Mn-Fe-Pt-Ga compound MnFePtGa (space group F-43m, no. 216), (110)-oriented surface, film thickness 6.3 Å | PBEsol | density of states within about 0.2 eV of the Fermi energy: 1.173 states/eV per atom | electron spin polarization in an energy window around E_F: -60.77 % | maximum local spin moment: 3.863 μ_B
NaTl-type LiZn (space group Fd-3m, no. 227), (111)-oriented surface, film thickness 7.1 Å | PBE (remark: doubtful) | density of states within about 0.2 eV of the Fermi energy: 0.326 states/eV per atom
ilmenite-type MnNiO3, (0001)-oriented surface, film thickness 9.1 Å | PBE (remark: not the ground state; doubtful) | net magnetization: 0.60 μB/atom
SnGeSSe (space group Pm, no. 6), 2D form, 1-layer-thick film | PBE (remark: doubtful) | electron affinity: 3.86 eV
Mn8Ru4SiGe3 (space group P-43m, no. 215) | PBEsol (remark: doubtful) | net magnetization: 0.50 μB/atom
Sb2Se3 (space group Pnma), sheet, 1 layer | PBE+rVV10L (remark: doubtful: it includes the strain energy of another functional's geometry) | ΔE_f: -0.17 eV atom⁻¹
hexagonal sodium bismuthide (space group P63/mmc, no. 194), (0001)-oriented surface, film thickness 4.8 Å | PBEsol | calculated band-gap energy: 0.18 eV; vs observed: Na3Bi (6-layer polytype, P63/mmc): band gap 0.07 eV (film, 4 layers, 4.5 K, scanning tunnelling spectroscopy)
WC-type NbN (space group P-6m2) | r2SCAN | cell length a: 2.953 Å | length of lattice vector c: 2.876 Å | crystal density: 8.173 g/cm3 | average distance from each atom to its closest neighbor: 2.230 Å | minimum atomic pair distance r_min: 2.230 Å; vs observed: a = 2.94, c = 2.79 Å (diffraction); NbN (δ, cubic, Fm-3m): density 8.3 g/cm³
Al5P2As3 (space group Imm2) | PBEsol | volume: 21.9 A^3/atom
LaRhGe3 (space group I4mm), Sb substituting for Ge (5-fold site), 16.7% Sb | rSCAN | density of states within about 0.4 eV of the Fermi energy: 0.317 states/eV per atom
cesium tin(IV) iodide double perovskite, (111)-oriented surface, film thickness 13.9 Å | r2SCAN (remark: doubtful: it includes the strain energy of another functional's geometry) | surface formation energy: 0.06 J/m²
SnGeTe2 (space group Cm, no. 8), (010)-oriented surface, film thickness 6.4 Å | PBEsol | surface formation energy: 0.43 J/m²
MoAl5 (space group P-1) | r2SCAN | cell length a: 4.904 Å | cell length b: 4.904 Å | length of lattice vector c: 9.178 Å
Co-Cu compound Co3Cu (space group P-6m2, no. 187) | PBEsol | ΔE_f: 0.07 eV atom⁻¹
cadmium manganese telluride (CdMnTe2) (space group P-3m1, no. 164) | HSEsol | net magnetization: 1.25 μB/atom
Ni-Fe compound NiFe (space group R-3m, no. 166), (11-20)-oriented surface, film thickness 7.4 Å | PBEsol | net magnetization: 1.64 μB/atom
Bi3SbTe6 (space group Pm, no. 6), 2D form, 2-layer stack | PBEsol+D3(BJ) (remark: doubtful) | electron affinity: 4.51 eV
Al4PAs2Sb (space group Cm, no. 8), (010)-oriented surface, film thickness 4.1 Å | LDA | ionization potential (IP): 5.75 eV
yttrium aluminum oxide (Y3AlO6) (space group Cm, no. 8), (010)-oriented surface, film thickness 3.5 Å | PBEsol | average distance from each atom to its closest neighbor: 1.972 Å | slab thickness d between the centres of the outermost atoms: 2.233 Å | minimum atomic pair distance r_min: 1.770 Å
TiSiO4 (space group Pnc2), neutral Ti vacancy, 24-atom cell | WC | M_tot per cell: 4 μ_B | maximum local spin moment: 0.662 μ_B
In5PAs4 (space group R3m), (11-20) surface, 8.6 Å film | PBEsol | calculated E_g (direct): 0.909 eV
GeSb2SeTe3 (space group R3m) | rev-vdW-DF2 | calculated E_g (direct): 0.313 eV
Ta2Nb2C3N (space group Cmm2, no. 35) | PBE | volume: 11.4 A^3/atom
WMo2S3Se3 (space group Cm, no. 8), 2D form, 1-layer-thick film | optB88-vdW (remark: doubtful: it includes the strain energy of another functional's geometry) | ΔE_f: -0.74 eV atom⁻¹